Computed values

crystal & space group & system & method & remark & result & experiment \\
\hline
α-germanium(II) selenide & - & sheet, 1L nanosheet & LDA & - & ionization potential (IP) 4.8 eV & GeSe (orthorhombic (GeS-type, Pnma)): ionisation energy 5.47 eV (photoemission) \\
NbWS4 & Pm & sheet, 1 layer & LDA & - & DOS within ~0.2 eV of E$_F$ 0.490 states/eV per atom & - \\
WSi2 & - & (101) film, about 9 Å thick, with Ge for the outermost Si & GGA-PBE & - & DOS within ~0.2 eV of E$_F$ 0.434 states/eV per atom & - \\
indium monoarsenide (InAs) & - & - & GGA-PBE & - & lattice parameter along the a axis 6.190 Å; density 5.312 g cm⁻³; average nearest-neighbor distance 2.681 Å; mean As–neighbor distance (4 nearest neighbors) 2.681 Å & a = 6.058 Å (298 K), density 5.67 g/cm³ (zincblende, 300 K) \\
Zr4H7O & P-43m & - & GGA-PBE & doubtful & DOS within ~0.4 eV of E$_F$ 0.294 states/eV per atom & - \\
rhombohedral AlInAsSb & R3m & - & GGA-PBE & - & E$_f$ -0.2 eV/atom & - \\
monoclinic ordered Hf$_{0.5}$Zr$_{0.5}$S$_2$ & P2/m & sheet, 2L & GGA-PBE & - & electron affinity 5.4 eV & - \\
(100)-oriented matlockite-type praseodymium oxide chloride surface & - & 4.0 Å slab & GGA-PBE & - & surface energy 0.3 J m-2 & - \\